{"formula": "Co3PtNi2", "case": "(100) film, about 11 Å thick (on the ordered crystal's own axes)", "xc": "HSE06", "magnetization M [μ_B/atom]": 1.31}
{"formula": "(110) Mn₂GaGe surface", "sg": "I4mm", "case": "t_film = 7.7 Å", "xc": "r²SCAN", "magnetization M [μ_B/atom]": 1.81}
{"formula": "Sc₆Ru₅Sn", "sg": "Immm", "xc": "r²SCAN", "formation energy from the elements [eV atom⁻¹]": -0.65}
{"formula": "La₂AgCu", "sg": "Pmn2₁", "xc": "PBEsol", "DOS within ~0.4 eV of EF [states/eV per atom]": 0.968}
{"formula": "In₅GaP₄Sb₂", "sg": "Cm", "case": "neutral Sb interstitial (Sbᵢ), 36-atom supercell, elemental reference states", "xc": "r2SCAN+D4", "remark": "doubtful: it includes the strain energy of another functional's geometry", "defect formation energy [eV]": 2.33}
{"formula": "Ag₂SiTe₃", "sg": "Cmc2₁", "xc": "SevenNet-0 (machine-learned potential)", "Debye temperature from elastic constants [K]": 128.2}
{"formula": "AgCd₂InSe₄", "sg": "I4̄2m", "case": "Zr substituting for In (Zr(In)), 1-in-4 replacement", "xc": "PBEsol", "remark": "doubtful", "total spin magnetic moment of the cell [μ_B]": 0.185, "max. atomic spin moment ms [μ_B]": 0.098}
{"formula": "LaIrSn₃", "sg": "I4mm", "xc": "optPBE-vdW", "remark": "doubtful: it includes the strain energy of another functional's geometry", "formation energy from the elements [eV atom⁻¹]": -0.54}
{"formula": "Al₂YBiO₆", "sg": "Cm", "xc": "SevenNet-0 (machine-learned potential)", "average volume per atom [Å3/atom]": 12.0}
{"formula": "NiGaSn₂O₆", "sg": "R3", "xc": "optB86b-vdW+SOC", "magnetization M [μ_B/atom]": 0.15}
{"formula": "ZrNb₂VN₄", "sg": "Pmm2", "case": "W substituting for Nb (W(Nb)) (site 1 of 2), 1-in-8 replacement", "xc": "HSE06", "DOS within ~0.4 eV of EF [states/eV per atom]": 0.274}
{"formula": "YSc₇", "sg": "Fm3̄m", "xc": "PBEsol", "DOS within ~0.4 eV of EF [states/eV per atom]": 1.762}
{"formula": "KGdTe2", "sg": "R-3m", "xc": "HSE06", "max. atomic spin moment ms [μ_B]": 7.062}
{"formula": "chalcopyrite ZnGeP₂", "sg": "I4̄2d", "case": "Co substituting for Ge (Co(Ge)), 1-in-8 replacement", "experimental value": "undoped ZnGeP2 (I-42d): band gap = 2.0 eV (single crystal, absorption edge and electroreflectance)", "xc": "r²SCAN", "calculated largest energy gap near the Fermi level [eV]": 0.298, "calculated energy gap between occupied and unoccupied states [eV]": 0.000}
{"formula": "Fe₂Co₃Ni₂", "sg": "R3m", "xc": "r²SCAN", "lattice parameter a [Å]": 2.488, "c-axis length [Å]": 43.09, "calculated density [g cm⁻³]": 8.754, "mean NN distance [Å]": 2.476, "minimum interatomic distance [Å]": 2.448}
{"formula": "2H-SnS₂", "case": "nanosheet, layer number N = 1", "experimental value": "bulk SnS2 (CdI2 type (C6), P-3m1): smallest direct gap = 2.88 eV (direct transition, optical absorption)", "xc": "HSE06@PBE", "calculated minimum direct band gap [eV]": 2.718}
{"formula": "Cd2SPo", "sg": "I-42d", "case": "(110) surface, 4.4 Å film", "xc": "r²SCAN", "electron affinity (EA) [eV]": 3.45}
{"formula": "YSc₄InN₆", "sg": "P3̄m1", "case": "P substituting for N (P(N)) (next to 3 Sc and 3 Y), 1-in-18 replacement", "xc": "r2SCAN+D3(BJ)", "calculated largest energy gap near the Fermi level [eV]": 0.425, "calculated energy gap between occupied and unoccupied states [eV]": 0.425}
{"formula": "(110) MgTaNi₂ surface", "sg": "P4/mmm", "case": "t_film = 8.7 Å", "xc": "r2SCAN+rVV10", "workfunction [eV]": 4.28}
{"formula": "Heusler ScPd₂Al", "sg": "Fm3̄m", "xc": "r2SCAN-L", "DOS within ~0.2 eV of EF [states/eV per atom]": 0.487, "average Fermi velocity [10⁵ m/s]": 6.257}
{"formula": "HfTa₃V₄C₈", "sg": "Pm", "xc": "r²SCAN", "lattice parameter a [Å]": 5.343, "b-axis length [Å]": 3.074, "c-axis length [Å]": 10.12}
{"formula": "Hf₄Zr₃ScAl₁₂", "sg": "P1", "xc": "vdW-DF3-opt2", "remark": "doubtful: it includes the strain energy of another functional's geometry", "excess enthalpy over a mechanical mixture of C2 HfZrAl₃ and C2 HfScAl₃ [meV atom⁻¹]": 3.383}
{"formula": "(101̄0) Zr₂NiP₂ surface", "sg": "P6₃/mmc", "case": "t_film = 13.0 Å", "xc": "r2SCAN+SOC", "DOS within ~0.2 eV of EF [states/eV per atom]": 0.330}
{"formula": "Ra₄Mg₄SbP₃H₄", "sg": "P3m1", "xc": "HSE06", "formation energy from the elements [eV atom⁻¹]": -0.79}